Computed values

formula; space group; functional; volume per atom [A^3/atom]; experiment
Rb2AgNbS4; Pccm, #49; r2SCAN+rVV10; 27.9; Rb2AgNbS4 (Fddd): volume 29.60 Å³/atom (diffraction)
Ta7W9Mo2; P-3m1; r²SCAN; 16.6; -
GdPd2Cd; Fm-3m, #225; r²SCAN; 19.4; -
Rb3As2Cl9; P-3m1; r2SCAN+rVV10; 27.6; -
W2OsB; Pnma, #62; PBE; 13.1; -
Na2Ga2Sb2O7; P-3, #147; PBE; 16.4; -
NaCuFe2S4; P21/m, #11; r²SCAN; 20.8; -
half-Heusler LiCdP; F-43m; r²SCAN; 18.8; -
Cd(NH3)(NH2)I; Cm, #8; optB86b-vdW; 14.0; -
Cs2Hg6S7; P42nm, #102; HSEsol; 26.9; volume 27.62 Å³/atom (215 K, diffraction)
KCuCrF6; P-1, #2; r²SCAN; 14.2; KCuCrF6 (P21/c): volume 13.50 Å³/atom (diffraction)
Tl2BaSnS4; P21212, #18; r2SCAN+rVV10; 28.2; -
beta-CsBiS2; P21/c, #14; r2SCAN+rVV10; 34.5; -
CsAs4O6Cl; P6/mmm, #191; r2SCAN+rVV10; 18.8; -
BaSrCo2O5; Pmmm, #47; r2SCAN+U; 13.2; -
LiCrP2Se6; C2, #5; r2SCAN+rVV10; 22.7; -